{"compound": "La3Si2C2", "space_group": "No. 139", "system": "(100) surface plane, 7.6 Å film", "method": "DFT-PBEsol", "vacuum work function [eV]": 3.09}
{"compound": "SrLa5In4", "space_group": "No. 123", "system": "(110) surface plane, 5.5 Å film", "method": "optPBE-vdW", "vacuum work function [eV]": 3.16}
{"compound": "TaMo", "system": "film with its surfaces parallel to the (001) planes, about 11 Å thick ({110} on the underlying cubic axes), with W for the outermost Ta", "method": "HLE17", "vacuum work function [eV]": 4.99}
{"compound": "ordered In0.25Ga0.75", "space_group": "No. 139", "system": "(100) surface plane, 6.1 Å film", "method": "DFT-PBEsol", "vacuum work function [eV]": 4.32}
{"compound": "ZrPdAg", "space_group": "No. 194", "system": "(11-20) surface plane, 9.4 Å film", "method": "DFT-r2SCAN", "vacuum work function [eV]": 4.04}
{"compound": "Pt4Pd5Zn", "space_group": "No. 47", "system": "(110) surface plane, 6.7 Å film", "method": "DFT-HSE06", "vacuum work function [eV]": 5.44}
{"compound": "LaAuIn", "space_group": "No. 62", "system": "(110) surface plane, 8.1 Å film", "method": "DFT-HSE06", "vacuum work function [eV]": 3.27}
{"compound": "Y3Cu4Zn2", "space_group": "No. 12", "system": "(010) surface plane, 8.5 Å film", "method": "DFT (LDA)", "vacuum work function [eV]": 3.81}
{"compound": "Ni5Si2", "space_group": "Cccm", "system": "(010) surface, 11.0 Å film", "method": "DFT-r2SCAN", "vacuum work function [eV]": 4.47}
{"compound": "MgLa3Zn4", "space_group": "No. 166", "system": "(10-10) surface plane, 5.8 Å film", "method": "DFT-PBEsol", "vacuum work function [eV]": 3.35}
{"compound": "AuAsTe", "space_group": "C2/m", "system": "(100) surface, 11.9 Å film", "method": "DFT-PBEsol", "vacuum work function [eV]": 4.64}
{"compound": "ZrAg4", "system": "film with its surfaces parallel to the (001) planes, about 14 Å thick ({110} on the underlying cubic axes), with Cd for the outermost Ag", "method": "DFT-r2SCAN", "vacuum work function [eV]": 4.03}
{"compound": "Pt4Ag", "space_group": "No. 166", "system": "(10-11) surface plane, 9.5 Å film", "method": "DFT-HSE06", "vacuum work function [eV]": 5.28}
{"compound": "PtCu3", "space_group": "No. 194", "system": "(0001) surface plane, 4.2 Å film", "method": "TM", "vacuum work function [eV]": 5.12}
{"compound": "Mg8Ag6Sn", "system": "(10-11) film, about 13 Å thick (on the ordered crystal's own axes), with Pd for the outermost Ag", "method": "HSE12s", "vacuum work function [eV]": 3.89}
{"compound": "Sr2Ag2Ga", "space_group": "C2/c", "system": "(100) surface, 5.0 Å film", "method": "DFT-r2SCAN", "vacuum work function [eV]": 2.42}
{"compound": "Pt6Ni5Zn", "space_group": "Immm", "system": "(001) surface, 5.7 Å film", "method": "DFT-PBEsol", "vacuum work function [eV]": 5.40}
{"compound": "Zr2VFe3", "space_group": "No. 194", "system": "(10-10) surface plane, 8.7 Å film", "method": "DFT-r2SCAN", "remark": "doubtful", "vacuum work function [eV]": 3.63}
{"compound": "La4AgIn", "space_group": "No. 123", "system": "(110) surface plane, 8.3 Å film", "method": "DFT-r2SCAN", "vacuum work function [eV]": 3.09}
{"compound": "TiPt3", "system": "film with its surfaces parallel to the (100) planes, about 8 Å thick, with Ir for the outermost Pt", "method": "v2-sregTM", "vacuum work function [eV]": 4.80}
{"compound": "IrSi", "space_group": "P21/c", "system": "(010) surface, 15.9 Å film", "method": "BEEF-vdW", "vacuum work function [eV]": 4.96, "measured": "IrSi (Pnma): work function = 5.08 eV (photoemission in UHV)"}
{"compound": "NbPt2Pd6", "space_group": "C2/m", "system": "(001) surface, 17.7 Å film", "method": "DFT-HSE06", "vacuum work function [eV]": 4.94}
{"compound": "Zr6CO2", "space_group": "No. 162", "system": "(10-10) surface plane, 14.6 Å film", "method": "DFT-PBEsol", "vacuum work function [eV]": 3.12}
{"compound": "CaPdNiP2", "system": "film with its surfaces parallel to the (100) planes, about 8 Å thick, with La for the outermost Ca", "method": "DFT-r2SCAN", "vacuum work function [eV]": 3.51}
{"compound": "WNi2", "system": "film with its surfaces parallel to the (110) planes, about 11 Å thick ({111} on the underlying cubic axes), with Fe for the outermost Ni", "method": "DFT-HSE06", "remark": "doubtful", "vacuum work function [eV]": 5.32}
{"compound": "Pd4P", "space_group": "No. 88", "system": "(001) surface plane, 8.3 Å film", "method": "r2SCAN+SOC", "vacuum work function [eV]": 4.50}
{"compound": "Y2Al", "space_group": "Pnma", "system": "(001) surface, 14.1 Å film", "method": "DFT-r2SCAN", "vacuum work function [eV]": 3.38}
{"compound": "La5Ga2", "space_group": "No. 15", "system": "(001) surface plane, 8.7 Å film", "method": "DFT-r2SCAN", "vacuum work function [eV]": 2.70}
{"compound": "Ba5AgZn4", "space_group": "No. 123", "system": "(101) surface plane, 11.8 Å film", "method": "BEEF-vdW", "vacuum work function [eV]": 2.93}
{"compound": "La3Pt2Cu4", "space_group": "No. 12", "system": "(001) surface plane, 8.0 Å film", "method": "WC", "vacuum work function [eV]": 3.00}
{"compound": "TaMo2S6", "system": "neutral V_S center (next to 2 Mo and 1 Ta) in a sheet, 27-atom cell", "method": "r2SCAN+SOC", "vacuum work function [eV]": 5.70}
{"compound": "CaCo2B2N", "space_group": "No. 139", "system": "(100) surface plane, 5.1 Å film", "method": "DFT-HSE06", "remark": "doubtful", "vacuum work function [eV]": 3.78}